Calculated properties

According to SevenNet-0 (machine-learned potential), sodium calcium orthosilicate (I-42m) has a volume of 13.0 Å³/atom. Experiment gives Na2CaSiO4 (P213) a volume of 13.08 Å³/atom (diffraction).